DFT results

As measured, unstrained FeSrO3 (cubic perovskite, Pm-3m) has an ordered moment of 2.96 μB (single crystal, for Fe, 2 K, single-crystal neutron diffraction). According to hybrid DFT (HSE06), cubic perovskite FeSrO3 in Pm-3m (+4.5% [001] uniaxial strain) has a D(E) averaged from about 0.2 eV below to about 0.2 eV above EF of 0.080 states/eV per atom, a spin polarisation in the vicinity of the Fermi level of 100 %, a highest spin magnetic moment among all atomic sites of 3.635 μ_B, a strain-induced change in total energy of 13.48 meV/atom and an applied uniaxial stress (σ > 0 for tension) of 8.020 GPa. According to hybrid DFT (HSE06), TaRhAgCu in F-43m has a D(E) averaged from about 0.2 eV below to about 0.2 eV above EF of 0.756 states/eV per atom and a mean Fermi velocity ⟨vF⟩ of 3.411 10⁵ m/s. According to rev-vdW-DF2+SOC, La2Mn2O3S2 in I4/mmm (on the lattice of La2Fe2O3S2) has a D(E) averaged from about 0.2 eV below to about 0.2 eV above EF of 0.452 states/eV per atom, a highest spin magnetic moment among all atomic sites of 3.788 μ_B and a maximum on-site orbital magnetic moment (absolute value) of 0.017 μ_B. At the DFT (LDA) level, InMgZr2 in Cmmm shows a D(E) averaged from about 0.2 eV below to about 0.2 eV above EF of 0.766 states/eV per atom and a mean Fermi velocity ⟨vF⟩ of 3.485 10⁵ m/s.